DFT results

We ran SCAN on Pd$_2$SiGeSe$_6$ [Cm, #8] and found that its strong-absorption onset (α = 10 μm⁻¹) is 1.858 eV, its R at 589 nm is 37.19 %, its optical constant n at 589 nm is 3.913, its 589 nm extinction coefficient is 0.886, its optical constant n at 193 nm is 1.906 and its 193 nm extinction coefficient is 1.794. We ran DFT (PBEsol) on silicon carbide [P3m1, #156] and found that its strong-absorption onset (α = 10 μm⁻¹) is 4.465 eV, its R at 589 nm is 23.00 %, its optical constant n at 589 nm is 2.843, its 589 nm extinction coefficient is 0.000, its optical constant n at 193 nm is 4.040 and its 193 nm extinction coefficient is 2.082. Experimentally, SiC (4H, P63mc) has a refractive index of 2.7 (298 K). We ran mBJ on MgBeGe$_2$P$_4$ [C2, #5] and found that its strong-absorption onset (α = 10 μm⁻¹) is 2.822 eV, its R at 589 nm is 27.68 %, its optical constant n at 589 nm is 3.220, its 589 nm extinction coefficient is 0.007, its optical constant n at 193 nm is 2.032 and its 193 nm extinction coefficient is 2.551. When Mg$_2$AgGaS$_4$ [I$\bar{4}$2m, #121] is calculated with hybrid DFT (HSE06), the strong-absorption onset (α = 10 μm⁻¹) is 4.420 eV, the R at 589 nm is 14.03 %, the optical constant n at 589 nm is 2.198, the 589 nm extinction coefficient is 0.000, the optical constant n at 193 nm is 2.659 and the 193 nm extinction coefficient is 0.915. When CuAg$_3$TiTe$_4$ [I222, #23] is calculated with DFT (PBEsol), the strong-absorption onset (α = 10 μm⁻¹) is 1.437 eV, the R at 589 nm is 43.23 %, the optical constant n at 589 nm is 3.330, the 589 nm extinction coefficient is 2.171, the optical constant n at 193 nm is 1.746 and the 193 nm extinction coefficient is 2.055. When WMoS$_2$Te$_2$ [Pm, #6] is calculated with r2SCAN+rVV10, the strong-absorption onset (α = 10 μm⁻¹) is 1.592 eV, the R at 589 nm is 41.97 %, the optical constant n at 589 nm is 4.357, the 589 nm extinction coefficient is 1.156, the optical constant n at 193 nm is 1.610 and the 193 nm extinction coefficient is 2.165. We ran mBJ on zinc diphosphide [Pna2$_1$, #33] and found that its strong-absorption onset (α = 10 μm⁻¹) is 2.968 eV, its R at 589 nm is 26.08 %, its optical constant n at 589 nm is 3.087, its 589 nm extinction coefficient is 0.000, its optical constant n at 193 nm is 2.275 and its 193 nm extinction coefficient is 2.503. Measurements on ZnP2 (P41212) find a refractive index of 3.115 (single crystal, at 632.8 nm, along c, 293 K). When CaSnP$_2$O$_8$ [C2/m, #12] is calculated with r2SCAN0, the strong-absorption onset (α = 10 μm⁻¹) is 8.025 eV, the R at 589 nm is 5.249 %, the optical constant n at 589 nm is 1.594, the 589 nm extinction coefficient is 0.000, the optical constant n at 193 nm is 1.728 and the 193 nm extinction coefficient is 0.000. When SnSO [P2$_1$3, #198] is calculated with WC, the strong-absorption onset (α = 10 μm⁻¹) is 1.797 eV, the R at 589 nm is 31.89 %, the optical constant n at 589 nm is 3.452, the optical constant n at 193 nm is 2.179 and the 193 nm extinction coefficient is 2.156. We ran DFT (r2SCAN) on Cs$_2$NaLiGe$_2$F$_{12}$ [C2, #5] and found that its strong-absorption onset (α = 10 μm⁻¹) is 8.070 eV, its R at 589 nm is 2.732 %, its optical constant n at 589 nm is 1.396, its 589 nm extinction coefficient is 0.000, its optical constant n at 193 nm is 1.499 and its 193 nm extinction coefficient is 0.000. We ran hybrid DFT (HSE06) on K2TlAgH4 [Imm2] and found that its strong-absorption onset (α = 10 μm⁻¹) is 2.959 eV, its R at 589 nm is 19.33 %, its optical constant n at 589 nm is 2.569, its 589 nm extinction coefficient is 0.000, its optical constant n at 193 nm is 1.176 and its 193 nm extinction coefficient is 1.070. When SrSnH$_6$ [R$\bar{3}$, #148] is calculated with r2SCAN-L, the strong-absorption onset (α = 10 μm⁻¹) is 3.287 eV, the R at 589 nm is 17.34 %, the optical constant n at 589 nm is 2.427, the 589 nm extinction coefficient is 0.000, the optical constant n at 193 nm is 1.849 and the 193 nm extinction coefficient is 1.730. We ran v2-sregTM on ordered PbSe$_{0.5}$Te$_{0.5}$ [I4$_1$/amd, #141] and found that its strong-absorption onset (α = 10 μm⁻¹) is 1.521 eV, its R at 589 nm is 61.55 %, its optical constant n at 589 nm is 6.664, its 589 nm extinction coefficient is 3.254, its optical constant n at 193 nm is 1.265 and its 193 nm extinction coefficient is 1.635. When Ag$_3$VS$_3$Se [R3m, #160] is calculated with TASK, the strong-absorption onset (α = 10 μm⁻¹) is 1.660 eV, the R at 589 nm is 20.59 %, the optical constant n at 589 nm is 2.508, the 589 nm extinction coefficient is 0.572, the optical constant n at 193 nm is 1.771 and the 193 nm extinction coefficient is 0.582. We ran DFT (PBEsol) on YBi3Mo4N12 [C2] and found that its strong-absorption onset (α = 10 μm⁻¹) is 1.826 eV, its R at 589 nm is 39.38 %, its optical constant n at 589 nm is 4.178, its 589 nm extinction coefficient is 0.871, its optical constant n at 193 nm is 1.920 and its 193 nm extinction coefficient is 2.230. We ran hybrid DFT (HSE06) on AgLiCdSiSeS$_3$ [P1, #1] and found that its strong-absorption onset (α = 10 μm⁻¹) is 4.053 eV, its R at 589 nm is 15.77 %, its optical constant n at 589 nm is 2.317, its 589 nm extinction coefficient is 0.000, its optical constant n at 193 nm is 2.417 and its 193 nm extinction coefficient is 1.284. When Ca$_4$H$_3$F$_5$ [P$\bar{4}$3m, #215] is calculated with r2SCAN0, the strong-absorption onset (α = 10 μm⁻¹) is 7.743 eV, the R at 589 nm is 4.480 %, the optical constant n at 589 nm is 1.537, the 589 nm extinction coefficient is 0.000, the optical constant n at 193 nm is 1.728 and the 193 nm extinction coefficient is 0.000. We ran DFT (r2SCAN) on Sc3InCr2O12 [Amm2] and found that its strong-absorption onset (α = 10 μm⁻¹) is 2.708 eV, its R at 589 nm is 21.41 %, its optical constant n at 589 nm is 2.723, its 589 nm extinction coefficient is 0.000, its optical constant n at 193 nm is 2.041 and its 193 nm extinction coefficient is 1.031. We ran DFT (PBEsol) on LaCuSO [R3m, #160] and found that its strong-absorption onset (α = 10 μm⁻¹) is 2.711 eV, its R at 589 nm is 22.45 %, its optical constant n at 589 nm is 2.801, its 589 nm extinction coefficient is 0.000, its optical constant n at 193 nm is 2.095 and its 193 nm extinction coefficient is 1.062. We ran DFT (PBEsol) on Cu2HfSe2S [P21/m] and found that its strong-absorption onset (α = 10 μm⁻¹) is 1.561 eV, its R at 589 nm is 42.11 %, its optical constant n at 589 nm is 4.004, its 589 nm extinction coefficient is 1.620, its optical constant n at 193 nm is 2.083 and its 193 nm extinction coefficient is 1.767. When Sr$_2$InGa$_3$S$_8$ [P222, #16] is calculated with hybrid DFT (HSE06), the strong-absorption onset (α = 10 μm⁻¹) is 4.523 eV, the R at 589 nm is 15.19 %, the optical constant n at 589 nm is 2.277, the 589 nm extinction coefficient is 0.000, the optical constant n at 193 nm is 2.771 and the 193 nm extinction coefficient is 1.299. When barium hexafluorostannate [R$\bar{3}$m, #166] is calculated with DFT (r2SCAN), the strong-absorption onset (α = 10 μm⁻¹) is 7.098 eV, the R at 589 nm is 4.206 %, the optical constant n at 589 nm is 1.516, the 589 nm extinction coefficient is 0.000, the optical constant n at 193 nm is 1.736 and the 193 nm extinction coefficient is 0.007. When Sb$_4$SiSe$_2$S$_6$ [R3m, #160] is calculated with hybrid DFT (HSE06), the strong-absorption onset (α = 10 μm⁻¹) is 2.341 eV, the R at 589 nm is 32.93 %, the optical constant n at 589 nm is 3.677, the 589 nm extinction coefficient is 0.235, the optical constant n at 193 nm is 1.634 and the 193 nm extinction coefficient is 2.004. When Mg$_3$SnSTe$_3$ [Cm, #8] is calculated with hybrid DFT (HSE06), the strong-absorption onset (α = 10 μm⁻¹) is 2.039 eV, the R at 589 nm is 40.98 %, the optical constant n at 589 nm is 4.431, the 589 nm extinction coefficient is 0.732, the optical constant n at 193 nm is 1.873 and the 193 nm extinction coefficient is 2.118.